{"compound": "C7H4NiO2S7", "space_group": "C2/c", "system": "at 1 GPa", "method": "MACE-MPA-0+D3(BJ) (machine-learned potential)", "volume [Å³ per atom]": 15, "experiment": "C7H4NiO2S7 (C2/c) at ambient pressure: volume 15.38 Å³/atom (diffraction)"}